crystal; space group; case; method; remark; result; expt.
chalcopyrite InCuS2; -; -; SCAN; -; formation enthalpy -0.62 eV atom⁻¹; formation enthalpy -221.7 kJ/mol
Nb3CuO8; P2_1/c, no. 14; -; MS2; -; "lattice parameter along the a axis 7.519 Å; unit-cell parameter b 5.041 Å; c lattice constant 15.292 Å; β 107.38 degrees"; a = 7.536 Å (powder X-ray diffraction, on the paper's own axes)
NaGe3P3; Pmc2_1, no. 26; -; SCAN; -; "lattice parameter along the a axis 3.626 Å; unit-cell parameter b 8.364 Å; c lattice constant 10.412 Å"; a = 3.628, b = 8.407, c = 10.332 Å (93 K, diffraction, on the paper's own axes)
KZn4B3O9; P2/c, no. 13; based on the r2SCAN crystal structure; DD-RSH-CAM with spin-orbit coupling; -; calculated band-gap energy 7.31 eV; -
beta-AgI; -; -; DFT-PBEsol; -; "lattice parameter along the a axis 4.569 Å; c lattice constant 7.448 Å"; a = 4.58, c = 7.49 Å (hexagonal, X-ray diffraction)
AlCaLiF6; P-31c, no. 163; -; AM05; -; "lattice parameter along the a axis 5.038 Å; c lattice constant 9.678 Å"; a = 5.02, c = 9.67 Å (colquiriite)
SnZrS3; Pnma, no. 62; -; r2SCANh; -; "lattice parameter along the a axis 9.447 Å; unit-cell parameter b 3.738 Å; c lattice constant 14.173 Å"; a = 9.188, b = 3.717, c = 13.839 Å (295 K, diffraction, on the paper's own axes)
CaC2; I4/mmm, no. 139; -; SCAN; -; "lattice parameter along the a axis 3.852 Å; c lattice constant 6.378 Å"; a = 3.87, c = 6.37 Å (C11 tetragonal)
chalcopyrite ZnSnP2; I-42d; -; HSEsol; -; "rigidity modulus μ of the isotropic aggregate 44.3 GPa; orientation-averaged Young's modulus 112 GPa; ν (polycrystalline) 0.262; elastic stiffness constant C11 117 GPa; elastic stiffness constant C12 57.9 GPa; elastic stiffness constant C13 58.3 GPa"; -
Ga2SnGeS6; Fdd2; -; RPBE; -; cell volume per atom 27.3 Å3/atom; volume 23.79 Å³/atom (298 K, diffraction)
calomel (HgCl); -; -; rev-vdW-DF2; without LO-TO splitting; ω_max(Γ) 258 cm⁻¹; highest zone-centre phonon 270 cm⁻¹ (A1g symmetric Hg-Cl stretch, Raman)
NdB6; Pm-3m, no. 221; -; RPBE; -; "rigidity modulus μ of the isotropic aggregate 104 GPa; orientation-averaged Young's modulus 258 GPa; ν (polycrystalline) 0.243; elastic stiffness constant C11 444 GPa; elastic stiffness constant C12 29.5 GPa; elastic stiffness constant C13 29.5 GPa"; C11 469 GPa (single crystal, 200 K, ultrasonic), C12 73 GPa (single crystal, 200 K, ultrasonic)
2H-SnS2; P-3m1, no. 164; -; optB86b-vdW; -; compression modulus 34 GPa; bulk modulus 29 GPa (berndtite, single crystal, isothermal, linear P-V fit to 5 GPa, static compression)
rock-salt SrSe; Fm-3m, no. 225; r2SCAN+rVV10 optimized structure; G0W0@r2SCAN, plus r2SCAN's shift by spin-orbit coupling; -; calculated direct band gap 4.52 eV; smallest direct gap 4.47 eV (NaCl type, single crystal, 2 K, direct gap at X point)
Hg3Cs2S4; Ibam, no. 72; -; DFT-PBEsol; -; calculated direct band gap 1.77 eV; band gap 2.8 eV
pyrochlore Hf2La2O7; Fd-3m, no. 227; -; revPBE; -; ω_max(Γ) with LO-TO splitting 717 cm⁻¹; -